[HSE03] fluorite PrO2: highest spin magnetic moment among all atomic sites = 1.277 μ_B [experiment: ordered moment = 0.6 μB (for Pr, low temperature, approximate value)]
[DFT-LDA] Ca1 Mg1 O4 (space group No. 14) (remark: doubtful: it includes the strain energy of another functional's geometry): heat of formation = -2.22 eV atom⁻¹
[DFT (PBEsol)] Li2 Ni3 O8 Sb1 (space group No. 166), (0001) biaxial strain, ε = +4.5%: atomic volume = 10.7 Å³/atom
[MACE-MPA-0+D3(BJ) (machine-learned potential)] cubic CaZrO3 (space group Pm-3m): atomic volume = 14.2 Å³/atom [experiment: volume = 12.99 Å³/atom (diffraction)]
[MACE-MPA-0 (machine-learned potential)] C1 N4 Ti4 V1 (space group No. 160), under uniaxial strain of -1% in the [0001] direction: atomic volume = 9.4 Å³/atom
[DFT (PBE)] Ge1 Si5 (space group No. 119), (001) biaxial strain, ε = -2.25%: strain perpendicular to the (001) plane = 1.657 %
[DFT (PBEsol)] trigonal kalsilite (KAlSiO4), (0001) biaxial strain, ε = -2%: lattice constant a = 5.054 Å, unit-cell edge length c = 8.862 Å, D_calc = 2.679 g/cm³, mean nearest-neighbour (NN) spacing = 1.823 Å, minimum distance from Al to its nearest neighbors = 1.743 Å, longest Al–X distance (X = first-shell neighbor) = 1.746 Å [experiment: unstrained KAlSiO4 (kaliophilite): density = 2.65 g/cm³ (X-ray density); unstrained KAlSiO4 (trigonal kalsilite, stuffed tridymite type, P31c): a = 5.16, c = 8.71 Å (diffraction)]
[DFT (PBE)] Ni2 Pd1 Pt1 Si4 (space group No. 6), (100) biaxial strain, ε = -2%: longest Pt–X distance (X = first-shell neighbor) = 2.874 Å, strain perpendicular to the (100) plane = 2.052 %
[HSE06 hybrid DFT] ordered W0.5Mo0.5O3 (space group No. 25): calculated energy gap = 1.21 eV
[WC] Rh4 Y1 Zr1 (space group No. 216), at a pressure of 15 GPa: near-Fermi-level density of states (DOS, window half-width ≈ 0.2 eV) = 0.646 states/eV per atom
[DFT-LDA] As1 Fe1 Mn1 (space group No. 189): atomic volume = 12.1 Å³/atom [experiment: volume = 13.38 Å³/atom (diffraction)]
[DFT (PBE)] Au2CuSn3 (space group C2/m): heat of formation = -0.14 eV atom⁻¹
[DFT (PBEsol)] ZrTiO4 (space group C2/m), +1.5% biaxial strain in the (010) plane: atomic volume = 13.5 Å³/atom
[PET-MAD-S 1.6 (machine-learned potential)] zincblende Si0.5Ge0.5, (110) biaxial strain, ε = +3.6%: atomic volume = 22.6 Å³/atom
[DFT (PBEsol)] ordered CdS0.5Se0.5 (space group No. 156): lowest Γ-point phonon frequency excluding acoustic modes (imaginary reported as negative) = 36.94 1/cm
[DFT (PBE)] ordered AlAs0.25Sb0.5P0.25 (space group No. 6): lowest Γ-point phonon frequency excluding acoustic modes (imaginary reported as negative) = 48.79 1/cm
[DFT (PBE)] Ti4NbN5 (space group R-3m): near-Fermi-level density of states (DOS, window half-width ≈ 0.2 eV) = 0.381 states/eV per atom
[MACE-MPA-0 (machine-learned potential)] Ti3Co3GeSi2 (space group P-62m), +0.8% biaxial strain in the (0001) plane: atomic volume = 13.3 Å³/atom
[AM05] wurtzite indium(III) antimonide: lowest Γ-point phonon frequency excluding acoustic modes (imaginary reported as negative) = 31.20 1/cm
[DFT (PBE)] C15 LaNi2 (space group No. 227), (111) biaxial strain, ε = +0.5%: lattice constant a = 7.387 Å, D_calc = 8.445 g/cm³, mean nearest-neighbour (NN) spacing = 2.750 Å, minimum distance from La to its nearest neighbors = 3.043 Å, longest La–X distance (X = first-shell neighbor) = 3.201 Å, strain perpendicular to the (111) plane = -0.520 % [experiment: unstrained LaNi2 (MgCu2 type, Fd-3m): a = 7.387 Å]
[DFT-LDA] Cl1 Cs1 H1 K1 (space group No. 99): hole effective mass (harmonic mean over directions) = 1.043 m0
[Vashishta (force field)] 21R-silicon carbide, under +6.75% shear between [0001] and [1-100]: strain energy per atom = 17.77 meV atom⁻¹, σ_shear = 7.999 GPa
[DFT (PBE)] O6 Re1 W1 (space group No. 123), (110) biaxial strain, ε = -1.5%: lattice constant a = 3.808 Å, unit-cell edge length c = 7.517 Å, D_calc = 7.103 g/cm³, mean nearest-neighbour (NN) spacing = 1.887 Å, minimum distance from W to its nearest neighbors = 1.898 Å, longest W–X distance (X = first-shell neighbor) = 1.904 Å
[DFT (PBEsol)] ordered Sn0.5Si0.5O2 (space group No. 109): D_calc = 5.823 g/cm³, mean nearest-neighbour (NN) spacing = 1.810 Å, lattice constant a = 6.381 Å, unit-cell edge length c = 5.905 Å, mean Sn-site bond distance (CN = 6) = 2.033 Å